* trigonal As3GaN4 in P3m1: DFT-PBEsol mean atomic volume 13.8 Å³/atom
* cubic CsRbNaAlH6 in F-43m, -0.5% biaxial strain in the (001) plane: PET-MAD-S 1.6 (machine-learned potential) mean atomic volume 15.0 Å³/atom
* orthorhombic InGaS3 in Cmc21: DFT (LDA) mean atomic volume 21.4 Å³/atom
* cubic YAg4In in F-43m: optB88-vdW mean atomic volume 20.3 Å³/atom
* In3Ga3Sb2P4 in Cm, +1.6% biaxial strain in the (001) plane: DFT-PBEsol mean atomic volume 25.7 Å³/atom
* hexagonal MnCoGe in P63/mmc, +1.5% uniaxial strain along [11-20]: DFT-PBEsol mean atomic volume 11.8 Å³/atom
* orthorhombic BaYCuS3 in Cmcm: DFT-r2SCAN mean atomic volume 23.2 Å³/atom
* orthorhombic SrLuAuS3 in Cmcm: r2SCAN+SOC mean atomic volume 22.2 Å³/atom
* trigonal InAl3P3As in P3m1: PET-MAD-S 1.6 (machine-learned potential) mean atomic volume 22.4 Å³/atom
* monoclinic InGa2P3 in Cc: PET-OMAD-S (machine-learned potential) mean atomic volume 21.7 Å³/atom
* LiPtGa2 in Fm-3m: DFT (LDA) mean atomic volume 13.6 Å³/atom [measured: volume = 13.87 Å³/atom (diffraction)]
* monoclinic Cu2HgGeSSe3 in Cm: DFT (LDA) mean atomic volume 21.4 Å³/atom
* ZrIrCuAl in F-43m: DFT-r2SCAN mean atomic volume 15.5 Å³/atom
* monoclinic ordered TiGe0.5Si1.5 in C2: DFT-PBEsol mean atomic volume 14.2 Å³/atom
* tetragonal BaPdZn2Si in I4mm: AM05 mean atomic volume 20.0 Å³/atom
* Ga3NPSb in P3m1, at 8 GPa: DFT-r2SCAN mean atomic volume 18.2 Å³/atom
* half-Heusler ScPdBi in F-43m: DFT-r2SCAN mean atomic volume 22.7 Å³/atom
* orthorhombic Zr3NiN in Cmcm: r2SCAN+rVV10 mean atomic volume 16.0 Å³/atom
* WAu in Cmme: PET-MAD-S 1.6 (machine-learned potential) mean atomic volume 16.7 Å³/atom
* rhombohedral BaPbO3 in R3m: SevenNet-0 (machine-learned potential) mean atomic volume 16.6 Å³/atom [measured: BaPbO3 (C2/m): volume = 15.47 Å³/atom (diffraction)]
* rhombohedral BeCd2ZnTe4 in R3m: DFT-HSE06 mean atomic volume 30.4 Å³/atom
* hexagonal PdTe, -2.4% biaxial strain in the (10-10) plane: DFT-HSE06 mean atomic volume 21.0 Å³/atom [measured: unstrained PdTe (P63/mmc): volume = 21.17 Å³/atom (diffraction)]
* tetragonal Ba4Ge3O10 in I4/mmm, +1.5% uniaxial strain along [110]: optPBE-vdW mean atomic volume 13.8 Å³/atom
* rhombohedral LuGaCO in R-3m: DFT-r2SCAN mean atomic volume 13.0 Å³/atom
* rhombohedral LiLuC2O6 in R-3, +1.6% uniaxial strain along [0001]: DFT-PBEsol mean atomic volume 10.5 Å³/atom
* monoclinic Ga3AlN3As in Pm: DFT-PBEsol mean atomic volume 13.5 Å³/atom
* CaTiPt2Ge in I-4m2: DFT-HSE06 mean atomic volume 18.9 Å³/atom
* rhombohedral Na2SiSO6 in R3: SevenNet-0 (machine-learned potential) mean atomic volume 10.0 Å³/atom
* tetragonal MgAg2SnSe4 in P-42m, +3% uniaxial strain along [001]: DFT-HSE06 mean atomic volume 27.8 Å³/atom
* trigonal Cd3N2 in P-3m1: DFT-r2SCAN mean atomic volume 15.1 Å³/atom
* BeZn4S4Te in R3m: DFT-r2SCAN mean atomic volume 20.2 Å³/atom
* SrWS4 in I41/a: DFT-PBEsol mean atomic volume 25.3 Å³/atom